DFT results

As measured, MnO2 (P42/mnm) has an ordered moment of 2.34 μB (for Mn). We ran GGA-PBE on alpha-manganese(IV) oxide (spin-polarized, FM) and found that its maximum site-projected spin moment is 2.796 Bohr magnetons. We ran GGA-PBE on NbCr<sub>2</sub>As<sub>12</sub> (space group C2/c) and found that its total magnetic moment per atom is 0.2 μB per atom. In experiments on HfPtSi (Pnma), a = 6.55, b = 3.881, c = 7.505 Å (quoted from experiment, on the paper's own axes). We ran GGA-PBE on HfPtSi (space group Pnma) and found that its crystal density is 13.66 g/cm3, its ⟨d<sub>NN</sub>⟩ is 2.572 Å, its cell parameter a is 6.597 Å, its lattice parameter b is 3.908 Å, its unit-cell edge length c is 7.577 Å and its ⟨d⟩ from the Hf site to its 15 NNs is 3.052 Å. We ran DFT-LDA on InSbSe2 (space group I4/mcm) (remark: doubtful) and found that its DOS within ~0.2 eV of E<sub>F</sub> is 0.200 states/eV per atom. When HfZrCrN<sub>3</sub> (space group P3m1) is calculated with HSEsol, the total magnetic moment per atom is 0.0 μB per atom. We ran GGA-PBEsol on InAlNSb (space group Pmm2) (lattice fixed to that of GaAlNSb) and found that its calculated energy gap is 0.0 eV. When TiMoSi<sub>4</sub> (space group Amm2) ((100) in-plane biaxial strain of +2.4%) is calculated with GGA-PBEsol, the cell parameter a is 3.490 Å, the lattice parameter b is 3.542 Å, the unit-cell edge length c is 13.81 Å, the crystal density is 4.984 g/cm3, the ⟨d<sub>NN</sub>⟩ is 2.492 Å and the smallest first-neighbour distance of molybdenum is 2.596 Å. When Fe3CoPt4Ag4 (space group Pmm2) is calculated with PET-OMat-S (machine-learned potential) (remark: without LO-TO splitting), the maximum zone-center phonon frequency (no LO-TO splitting) is 224 cm^-1. When Zr<sub>6</sub>Mn<sub>8</sub>Ni<sub>8</sub>Ge<sub>7</sub> (space group Fm-3m) is calculated with GGA-PBE, the cell parameter a is 11.72 Å. When barium zirconium trisulfide (BaZrS<sub>3</sub>) (space group P6<sub>3</sub>/mmc) is calculated with r²SCAN+SOC (remark: doubtful: the gap is so narrow that the bands may be inverted), the electron effective mass m* is 0.17 mₑ. We ran PW91 on Sr<sub>2</sub>ZrSnO<sub>6</sub> (space group P4/mmm) and found that its electron effective mass m* is 0.30 mₑ. When iron monoantimonide (FeSb) (space group Cmcm) ((001) in-plane biaxial strain of -1.6%) is calculated with GGA-PBEsol, the first-shell Fe bond distance (max.) is 2.574 Å and the strain component in the direction normal to (001) is 1.269 %.